Computed values

Task: estimate the r2SCAN result for LaNiZnSi (Cmmm).
Answer: mean density of states in a window of roughly ±0.2 eV centred on E_F 0.721 states/eV per atom

Task: estimate the PBE result for IrMoO₅ (Amm2, orthorhombic) ((001) in-plane biaxial strain of -0.8%).
Answer: mean density of states in a window of roughly ±0.2 eV centred on E_F 0.274 states/eV per atom, strain energy 2.812 meV/atom and average in-plane stress (tensile positive) -4.367 GPa

Task: estimate the LDA result for InVNAs (P3m1).
Answer: mean density of states in a window of roughly ±0.2 eV centred on E_F 0.855 states/eV per atom, maximum atom-resolved spin moment 0.000 μ_B and spin polarization near E_F 36.81 %

Q: What does PBE give for W₃Mo₂ (Fmmm, orthorhombic) ((100) in-plane biaxial strain of -3.6%)?
A: The mean density of states in a window of roughly ±0.2 eV centred on E_F is 0.533 states/eV per atom, the strain energy is 76.81 meV/atom and the average in-plane stress (tensile positive) is -21.68 GPa.

Task: estimate the LDA result for PtCuAl₂ (P2/m, monoclinic).
Answer: mean density of states in a window of roughly ±0.2 eV centred on E_F 0.324 states/eV per atom and mean Fermi velocity ⟨v_F⟩ 7.366 10⁵ m/s

Q: What does PBE give for Ti₃Bi (P6₃/mmc, hexagonal) ((0001) in-plane biaxial strain of +1%)?
A: The mean density of states in a window of roughly ±0.2 eV centred on E_F is 1.606 states/eV per atom, the strain energy is 1.872 meV/atom and the average in-plane stress (tensile positive) is 1.636 GPa.

Q: What does PBEsol give for an atomically thin sheet of CuBi₂S₄?
A: The mean density of states in a window of roughly ±0.2 eV centred on E_F is 0.551 states/eV per atom.

Q: What does LDA give for simple cubic Bi?
A: The mean density of states in a window of roughly ±0.2 eV centred on E_F is 0.538 states/eV per atom.

Q: What does PBE give for Hf₄CrN₅ (I4/m, tetragonal) ((001) in-plane biaxial strain of -3%)?
A: The mean density of states in a window of roughly ±0.2 eV centred on E_F is 0.360 states/eV per atom, the spin polarization near E_F is 16.54 % and the maximum atom-resolved spin moment is 2.648 μ_B.

Task: estimate the LAK result for Ni₂GeSi (Pmc2₁, orthorhombic).
Answer: mean density of states in a window of roughly ±0.2 eV centred on E_F 0.285 states/eV per atom

Q: What does WC give for Hf₂Si₂PI (P4mm, tetragonal) (remark: doubtful)?
A: The mean density of states in a window of roughly ±0.2 eV centred on E_F is 0.196 states/eV per atom.

Q: What does PBEsol give for CoCu2 (I4/mmm)?
A: The mean density of states in a window of roughly ±0.2 eV centred on E_F is 0.838 states/eV per atom, the mean Fermi velocity ⟨v_F⟩ is 3.540 10⁵ m/s, the spin polarization near E_F is -63.78 % and the maximum atom-resolved spin moment is 1.723 μ_B.

Q: What does LDA give for Fe2Co2Ni3 (I4mm)?
A: The mean density of states in a window of roughly ±0.2 eV centred on E_F is 1.088 states/eV per atom, the spin polarization near E_F is -53.64 % and the maximum atom-resolved spin moment is 2.521 μ_B.

Q: What does BLYP give for rock-salt ScS (Fm-3m) (-0.75% biaxial strain in the (110) plane)?
A: The mean density of states in a window of roughly ±0.2 eV centred on E_F is 0.597 states/eV per atom, the mean Fermi velocity ⟨v_F⟩ is 6.529 10⁵ m/s, the strain energy is 1.016 meV/atom and the average in-plane stress (tensile positive) is -1.263 GPa.

Experimentally, unstrained YCo5 (P6/mmm) has an ordered moment of 1.48 μB (for Co, 290 K, neutron powder diffraction).
Q: What does r2SCAN give for CaCu5-type YCo₅ (uniaxially strained by -2.25% along [0001])?
A: The mean density of states in a window of roughly ±0.2 eV centred on E_F is 1.196 states/eV per atom, the spin polarization near E_F is -79.28 % and the maximum atom-resolved spin moment is 1.736 μ_B.

Task: estimate the PBEsol result for TiCr₃N₄ (Pm-3m, cubic) (remark: not the ground state).
Answer: mean density of states in a window of roughly ±0.2 eV centred on E_F 0.752 states/eV per atom, spin polarization near E_F 51.49 %, G_H 158.3 GPa, aggregate Young's modulus Y (VRH) 397.2 GPa, elastic constant C12 126.0 GPa and elastic constant C44 128.5 GPa

Task: estimate the LDA result for Pb2Si3CGe4 (R3m).
Answer: mean density of states in a window of roughly ±0.2 eV centred on E_F 0.232 states/eV per atom

Task: estimate the SCC-DFTB (tight binding) result for hcp Ag (P63/mmc) (-1.2% biaxial strain in the (10-10) plane).
Answer: mean density of states in a window of roughly ±0.2 eV centred on E_F 0.351 states/eV per atom, mean Fermi velocity ⟨v_F⟩ 11.09 10⁵ m/s, strain energy 1.672 meV/atom and average in-plane stress (tensile positive) -1.110 GPa

Task: estimate the LDA result for ZrTiN2 (R-3m) (on the lattice of ZrMoN2).
Answer: mean density of states in a window of roughly ±0.2 eV centred on E_F 0.419 states/eV per atom and mean Fermi velocity ⟨v_F⟩ 6.315 10⁵ m/s

Task: estimate the PBE+rVV10L result for Ca2CuFeO4 (P4/mmm) (+1.2% biaxial strain in the (001) plane).
Answer: mean density of states in a window of roughly ±0.2 eV centred on E_F 0.335 states/eV per atom, spin polarization near E_F -54.24 %, maximum atom-resolved spin moment 3.055 μ_B, strain energy 3.492 meV/atom and average in-plane stress (tensile positive) 4.507 GPa

Q: What does optB88-vdW give for LuNi₂ Laves phase (uniaxially strained by +1.6% along [001])?
A: The mean density of states in a window of roughly ±0.2 eV centred on E_F is 0.643 states/eV per atom.

Q: What does AM05 give for ZrW₂TaSi₄ (Pm, monoclinic)?
A: The mean density of states in a window of roughly ±0.2 eV centred on E_F is 0.604 states/eV per atom.

Q: What does PBEsol give for Fe₃CoNi₂ (C2/m, monoclinic) (uniaxial strain ∥ [001]: +2%, transverse dimensions constant)?
A: The mean density of states in a window of roughly ±0.2 eV centred on E_F is 0.924 states/eV per atom, the spin polarization near E_F is -63.74 % and the maximum atom-resolved spin moment is 2.702 μ_B.

Task: estimate the PBE result for Pd₂GeSi (P4mm, tetragonal) (shear strain of +1.5% between the [110] and [001] directions).
Answer: mean density of states in a window of roughly ±0.2 eV centred on E_F 0.253 states/eV per atom, mean Fermi velocity ⟨v_F⟩ 7.310 10⁵ m/s, strain energy 0.671 meV/atom and τ_shear 0.915 GPa